Ir2Ga2Ge (space group P-3m1) | DFT-PBEsol (remark: doubtful: it relaxed to a cell whose proportions differ from the given one's by over 8%) | calculated Eg: 0.0 eV
chalcopyrite copper aluminum diselenide (space group I-42d, #122) | DFT-PBEsol | calculated Eg: 0.9 eV [measured: band gap = 2.7 eV]
Ta6PdPt (space group Pm-3, #200), uniaxially strained by -1.6% along [111] | BEEF-vdW | calculated Eg: 0.0 eV
Tl2Ni3Se4 (space group Fmmm, #69), [010]–[100] shear strain: +1.2% | HSE12 | calculated Eg: 1.2 eV
CuAgB2Se4 (space group I-4, #82), +1.5% biaxial strain in (001), no Poisson relaxation | DFT-HSE06 | calculated Eg: 2.7 eV
ZrScTi2V2Ru2 (space group P-4m2, #115) | MS-PBEl | calculated Eg: 0.0 eV
ZrV3S5Te3 (space group P3m1, #156) | HSE06+D3(BJ) | calculated Eg: 0.0 eV
corundum-type vanadium sesquioxide | r²SCAN+rVV10 | calculated Eg: 0.0 eV [measured: V2O3 (monoclinic, antiferromagnetic insulator, C2/c): band gap = 0.75 eV (single crystal, optical conductivity)]
rutile TiO2 (space group P42/mnm) | DFT-HSE06 | calculated Eg: 3.4 eV [measured: band gap = 3.03 eV (rutile, bulk)]
rhombohedral sulfur (space group R-3, #148) | HSE06+D3 | calculated Eg: 3.4 eV [measured: S (Fddd): band gap = 2.6 eV (300 K)]
Sr3Ga2Cu2O5Se2 (space group I4/mmm, #139), uniaxially strained by -0.5% along [100] | DFT-r2SCAN | calculated Eg: 0.3 eV
C2H6Hg2O6S2 (space group C2/c, #15) | HSE06+D3(BJ) | calculated Eg: 4.3 eV
Sr6AsP2At3 (space group C2/m, #12), uniaxial [100] strain of +2%, laterally clamped | DFT-HSE06 | calculated Eg: 2.2 eV
hexagonal ε-niobium nitride, P = 1.5 GPa | DFT-HSE06 | calculated Eg: 0.0 eV [measured: NbN (Fm-3m) at ambient pressure: band gap = 0 eV (a metal, no gap)]
LaPt2As (space group I-42d, #122) | DFT-HSE06 (remark: doubtful: the gap is so narrow that the bands may be crossed or inverted) | calculated Eg: 0.1 eV
ordered LaNiSn0.5Si0.5As (space group P4mm, #99), biaxially strained by -1% in the (001) plane | DFT-HSE06 | calculated Eg: 0.0 eV
BaPbHgO2Cl2 (space group Cm, #8) | DD-r²SCANH | calculated Eg: 5.0 eV
CsRbNaAs (space group P63mc, #186) | DFT-PBEsol | calculated Eg: 0.3 eV
RuPtPdNi5 (space group P4/mmm) | rSCAN | calculated Eg: 0.0 eV
Nb2Co7 (space group C2/m, #12), P = 10 GPa | PBEsol+DMFT | calculated Eg: 0.0 eV
Cr5Si (space group P-3m1) | PBEsol+DMFT | calculated Eg: 0.0 eV
Na2H4GaO4Cl (space group P4/nmm) | GW (G0W0@r²SCAN) | calculated Eg: 7.3 eV
La6InGe2 (space group P-62m, #189) | DFT-HSE06 | calculated Eg: 0.0 eV
zinc-blende HgSe (space group F-43m), +3.6% shear strain between [110] and [001] | DFT-PBEsol | calculated Eg: 0.0 eV [measured: unstrained HgSe (F-43m): band gap = 0.0 eV (zero-gap material)]